monoclinic strontium calcium phosphide SrCa₅P₄ (C2/m, No. 12)
functional: r2SCAN+rVV10
volume: 27 Å³/atom

tetragonal strontium lanthanum iron oxide SrLa₂Fe₂O₇ (I4mm, No. 107)
functional: r2SCAN+U
volume: 13 Å³/atom

hexagonal Y₃Rh₂PtIn₃ intermetallic (P-62m, No. 189)
functional: r²SCAN
volume: 21 Å³/atom

MgPd2Ga (Cmcm)
functional: r²SCAN
volume: 15 Å³/atom

cubic aluminum selenide Al₅Se₈ (F-43m, No. 216)
functional: r²SCAN
volume: 22 Å³/atom

Tl2Pu2Cl7 (Cmmm)
functional: r2SCAN+U
volume: 31 Å³/atom

tetragonal chromium manganese silicide Cr₅MnSi₂ (P-4m2, No. 115)
functional: r²SCAN
volume: 12 Å³/atom

tetragonal scandium cobalt ruthenium silicide ScCoRuSi₂ (I-4m2, No. 119)
functional: r²SCAN
volume: 15 Å³/atom

monoclinic calcium manganese oxide CaMn₄O₈ (C2/m, No. 12)
functional: r2SCAN+U
volume: 13 Å³/atom

orthorhombic CuCr₂S₄ (copper thiochromite) (Pnma, No. 62)
functional: r²SCAN
volume: 17 Å³/atom
experiment: CuCr2S4 (Fd-3m): volume = 16.86 Å³/atom (diffraction)

Ba2YF7 (Pnma)
functional: r²SCAN
volume: 20 Å³/atom

ScWF6 (R-3)
functional: r2SCAN+U
volume: 15 Å³/atom